When Cd5Te6Zn [P31m] is calculated with AM05, the volume per atom is 33.8 Å^3/atom. Experimentally, SrS2 (C2/c) has a band gap of 2.47 eV (nanostructure, diffuse reflectance). When strontium disulfide [C2/c] (at the lattice parameters of CaS2) is calculated with DD-r²SCANH, the calculated bandgap energy is 2.90 eV. We ran DFT-LDA on F2H4KNa5 [Cm] and found that its formation enthalpy is -1.08 eV/atom. When NaSbTe2 [R3m] is calculated with DFT (PBEsol), the formation enthalpy is -0.42 eV/atom.